DFT results

r²SCAN run on Ca3As2P (space group P-62m), (11-22) slab (remark: may be polar) finished: surface energy = 0.86 J/m2
r²SCAN+rVV10 run on BaGa2Te2Se2 (space group Cccm) finished: calculated band gap = 1.32 eV
r²SCAN run on ScFe6Ga6 (space group Immm) finished: shear modulus = 73 GPa, Young's modulus = 185 GPa
r²SCAN run on Ca3Pd6Bi5 (space group Immm), (011) slab (remark: perhaps lowered by a distortion) finished: surface energy = 0.60 J/m2
HSE run on CsMgH3 (space group R-3m) finished: calculated least direct gap = 4.26 eV
r²SCAN run on 2H-YCuO2 (space group P63/mmc) finished: formation energy = -2.59 eV/atom
r²SCAN run on NbRu2 (space group P63/mmc) finished: net magnetic moment = 0.00 μB/atom
r²SCAN run on SrIr2 (space group Fd-3m) finished: volume = 19.0 Å³/atom
r²SCAN run on Fe2BeSi (space group I4/mmm) finished: volume = 9.9 Å³/atom
TASK run on Ag6SiF12 (space group P-1) finished: calculated excess of the least direct gap over the band gap in TASK = 0.08 eV
r²SCAN's harmonic phonons, and in part a learned potential's expansion of a structure that it relaxed and DFT didn't run on cubic BAs finished: zero-point shift of the gap, with r2SCAN's phonons = -90 meV, shift of the gap at 300 K from the static crystal's, with r2SCAN's phonons = -115 meV, change of the gap with temperature near 300 K, with r2SCAN's phonons = -0.164 meV/K
HSE run on ceria (CeO2) (space group Fm-3m) finished: calculated band gap = 3.63 eV; vs measured: band gap 3.23 eV (fluorite, diffuse reflectance)
r²SCAN run on Sn4S5 (space group I4/m), (110) slab finished: surface energy = 0.14 J/m2
r²SCAN run on BaBi2O4 (space group C2/m) finished: volume = 21.5 Å³/atom
r²SCAN run on wurtzite-derived Zn3WN4 finished: net magnetic moment = 0.00 μB/atom
r²SCAN run on BaBe3O4 (space group P-62c) finished: shear modulus = 82 GPa, Young's modulus = 207 GPa
r²SCAN+rVV10 run on LiCaI3 (space group R-3) finished: formation energy = -1.63 eV/atom
r²SCAN+U run on HfSiO4 (space group I41/amd) finished: formation energy = -3.55 eV/atom; vs measured: formation enthalpy -2050 kJ/mol (powder, 298 K, drop solution calorimetry)
spin-polarised G0W0 from HSE06 (with PBEsol+U's spin-orbit coupling added) run on Sr3Fe2O5 (space group Immm) finished: splitting of the conduction edge between the spins by G0W0 from HSE06 with spin-orbit coupling = 0.00 eV, band gap by G0W0 from HSE06 with spin-orbit coupling = 2.37 eV, margin from the conduction edge up to the lowest empty d level by G0W0 from HSE06 with spin-orbit coupling = 1.63 eV
r²SCAN+rVV10 run on Sb4As2Se3 (space group C2/m), (10-1) slab finished: surface energy = 0.22 J/m2
r²SCAN run on Ba2ScO4 (space group I4/mmm) finished: bulk modulus = 96 GPa
PBEsol+DMFT at 600 K, paramagnetic run on Ti4MoN4 (space group I4/m) (remark: with its metals' d counts shifted unequally) finished: mass enhancement by DMFT = 1.15, electronic heat capacity coefficient γ by DMFT, per formula unit = 9.2 mJ/(mol K²)
r²SCAN+rVV10 run on TlYSe2 (space group R-3m), (0001) surface (remark: may be polar) finished: surface energy = 0.85 J/m2
AFQMC on cohesion (with the RPA's size correction) run on MgGa2Se2S2 (space group R-3m) finished: cohesive energy by AFQMC = 3.746 eV per atom, share of the cohesive energy that comes from correlation = 38 %
r²SCAN run on YSb3S6 (space group P21/m) finished: formation energy = -0.83 eV/atom
r²SCAN run on Sr3MgO4 (space group Amm2), (011) slab (remark: perhaps lowered by a distortion) finished: surface energy = 0.74 J/m2
HSE run on AgSbS (space group Pnma) finished: Young's modulus = 38.7 GPa, shear modulus = 14 GPa, bulk modulus = 42 GPa
r²SCAN run on Pd6Te (space group R-3m) finished: volume = 15.9 Å³/atom
GGA-PBEsol run on beta-Ti3Au finished: formation energy = -0.41 eV/atom
AFQMC on cohesion (against r²SCAN+rVV10) run on BaAs2P (space group C2/m) finished: correction by AFQMC to the cohesive energy = -0.20 eV per atom
r²SCAN run on CaAsP2 (space group P-1), (01-1) slab finished: work function = 4.86 eV
r²SCAN+rVV10 run on HfSe2S (space group P21/m) finished: density = 6.86 g/cm³, energy above competing phases = -6 meV/atom, cohesive energy = 5.06 eV/atom